| formula | space group | functional | remark | result | measured |
|---|---|---|---|---|---|
| ThBaS3 | Pnma | r2SCAN+rVV10 | - | ρ_calc 5.22 g/cm3; energy relative to competing phases 50 meV atom⁻¹; cohesive energy Ec 5.94 eV per atom | - |
| TlCo2Lu | Pmma | r2SCAN | - | ρ_calc 11.62 g/cm3; energy relative to competing phases 38 meV atom⁻¹; cohesive energy Ec 4.11 eV per atom; DOS(EF) 0.51 per eV per atom | - |
| Pb2AcK(311) slab | Fm-3m | r2SCAN+rVV10 | perhaps lowered by a distortion | E_surf 0.6 J/m2 | - |
| KTaN2 | P4/nmm | HSE06 | - | theoretical minimum direct band gap 1.04 eV | KTaN2 (Pbca): band gap = 2.5 eV (powder, diffuse reflectance) |